First-principles data

Compound	Symmetry	Theory	Result	expt.
TiCo2Mg4O8	No. 139	r²SCAN+U	largest atomic magnetic moment 2.58 μB; volume magnetization μ_0M 0.00 T; E(lowest non-FM order) − E(FM) -86 meV per magnetic atom	-
MoNi2O4	No. 65	r²SCAN+U	largest atomic magnetic moment 1.67 μB; volume magnetization μ_0M 0.00 T; E(lowest non-FM order) − E(FM) -74.3 meV per magnetic atom	-
LiMnO2	Pnma	r²SCAN+U+rVV10	largest atomic magnetic moment 3.29 μB; volume magnetization μ_0M 0.00 T; E(lowest non-FM order) − E(FM) -54 meV per magnetic atom	LiMnO2 (Pmmn): ordered moment = 3.69 μB (for Mn, at 11 K, by neutron diffraction, on a powder)
Tl2Sc6B	No. 164	r2SCAN	largest atomic magnetic moment 0.07 μB; volume magnetization μ_0M 0.05 T; spin polarization ratio at the Fermi energy (absolute value) 74 %; E(lowest non-FM order) − E(FM) 10 meV per magnetic atom	-
VTi2CrO8	No. 5	r2SCAN	largest atomic magnetic moment 2.27 μB; volume magnetization μ_0M 0.00 T; E(lowest non-FM order) − E(FM) -14 meV per magnetic atom	-
PtNiFe2N	No. 123	PBE	largest atomic magnetic moment 2.45 μB; volume magnetization μ_0M 1.28 T; spin polarization ratio at the Fermi energy (absolute value) 69 %; E(lowest non-FM order) − E(FM) 39 meV per magnetic atom	-
PdCoRb2F6	No. 123	r²SCAN+U	largest atomic magnetic moment 2.59 μB; volume magnetization μ_0M 0.00 T; E(lowest non-FM order) − E(FM) -174 meV per magnetic atom	-
TcLi2Cl6	No. 65	r²SCAN+rVV10	largest atomic magnetic moment 2.16 μB; volume magnetization μ_0M 0.18 T; spin polarization ratio at the Fermi energy (absolute value) 97 %; E(lowest non-FM order) − E(FM) 0.0 meV per magnetic atom	-
K2NiI6	Fm-3m	r²SCAN+rVV10	largest atomic magnetic moment 0.54 μB; volume magnetization μ_0M 0.01 T; spin polarization ratio at the Fermi energy (absolute value) 34 %	-
MnTiAs	No. 62	r2SCAN	largest atomic magnetic moment 2.83 μB; volume magnetization μ_0M 0.55 T; spin polarization ratio at the Fermi energy (absolute value) 49 %; E(lowest non-FM order) − E(FM) 29.3 meV per magnetic atom	-
FeAgF3	No. 63	r²SCAN+U	largest atomic magnetic moment 3.45 μB; volume magnetization μ_0M 0.00 T; E(lowest non-FM order) − E(FM) -14 meV per magnetic atom	-
CoAgBr3	No. 161	r²SCAN+U+rVV10	largest atomic magnetic moment 2.64 μB; volume magnetization μ_0M 0.00 T; E(lowest non-FM order) − E(FM) -46 meV per magnetic atom	-
Fe3S4	C2/m	r²SCAN+rVV10	largest atomic magnetic moment 3.37 μB; volume magnetization μ_0M 0.01 T; spin polarization ratio at the Fermi energy (absolute value) 31 %	Fe3S4 (Fd-3m): ordered moment = 3.25 μB (for Fe, 10 K, neutron powder diffraction), saturation moment per atom = 0.5343 μB (powder, 5 K, magnetometry)
Ti4CrRbO10	No. 8	r2SCAN	largest atomic magnetic moment 2.37 μB; volume magnetization μ_0M 0.17 T; E(lowest non-FM order) − E(FM) 0.0 meV per magnetic atom	-
AgS2Cl6	No. 2	r²SCAN+rVV10	largest atomic magnetic moment 0.25 μB; volume magnetization μ_0M 0.00 T; E(lowest non-FM order) − E(FM) -27 meV per magnetic atom	-
FeCuF6	No. 148	r²SCAN+U	largest atomic magnetic moment 4.01 μB; volume magnetization μ_0M 0.37 T; E(lowest non-FM order) − E(FM) -196 meV per magnetic atom	-